First-principles data

Pt5InAs (P4/mmm), neutral As-on-In antisite, 28-atom cell, from the pure elements by MACE-MPA-0 (machine-learned potential) → defect formation energy 1.54 eV
ordered NiGe0.5Si0.5 (Pmm2), (110) facet, 6.9 Å thick layer by DFT-PBE → mean distance to the nearest neighbour 2.357 Å, distance between the film's outermost nuclei 4.831 Å, shortest distance between two atoms 2.304 Å
WMo2C3 (P-6m2) by DFT-PBEsol → density of states within about 0.4 eV of the Fermi level 0.200 states/eV per atom
marcasite FeTe2 (Pnnm) by DFT-PBE → volume 21.4 Å³ per atom [experimental value: volume = 21.44 Å³/atom (diffraction)]
Fe6Ge3Si3Zr (P3m1) by MACE-MPA-0 (machine-learned potential) (remark: not the ground state) → energy of formation -0.35 eV per atom
CoNiSi4 (P4/mmm), Al incorporated on the Si sublattice, biaxial ε∥ = -1% on (001), doping level 1/16 by DFT-PBEsol → substitution energy 0.02 eV
ordered SnS1.5Se0.5 (P21/m) by PBE+D3(BJ) → lattice constant a 8.682 Å, lattice constant b 3.716 Å, lattice constant c 8.745 Å, density 4.875 g/cm³, mean distance to the nearest neighbour 2.594 Å, β of the conventional cell 94.94 °
Co, (0001) film, about 8 Å thick, with Ni for the outermost Co by DFT-PBE → calculated band gap 0.00 eV